DFT results

Crystal	Space group	Theory	Mean atomic volume [Å^3/atom]	experimental value
chalcopyrite silver gallium selenide	I-42d	PBEsol	25.0	volume = 24.26 Å³/atom (diffraction)
rhombohedral lanthanum gallate	-	PET-OMat-S (machine-learned potential)	12.2	volume = 11.91 Å³/atom (diffraction)
ordered Sc0.6In0.4N	I4/mmm	SevenNet-l3i5 (machine-learned potential)	12.2	-
Sn2PbGe3Si4	Pm	PBE	26.5	-